DFT results

[the Hubbard-I limit (on PBEsol, with multiplets scaled as the lanthanides' are)] cubic Al2Np in Fd-3m, no. 227: f ion's valence in the Hubbard-I limit = 3, energy to bring an electron from the filled bands into the f shell, in the Hubbard-I limit = 3.3 eV
[the Hubbard-I limit (on PBEsol, with multiplets scaled to measurement)] rhombohedral PrRbSe2 in R-3m, no. 166: f ion's valence in the Hubbard-I limit = 3, energy to bring an electron from the filled bands into the f shell, in the Hubbard-I limit = 3.6 eV
[the Hubbard-I limit (on PBEsol, with multiplets scaled to measurement)] rhombohedral EuSiF6 in R-3m, no. 166: f ion's valence in the Hubbard-I limit = 2
[the Hubbard-I limit (on PBEsol, with multiplets scaled as the lanthanides' are)] AuBe5-type Ni5U: f ion's valence in the Hubbard-I limit = 4, energy to bring an electron from the filled bands into the f shell, in the Hubbard-I limit = 1.3 eV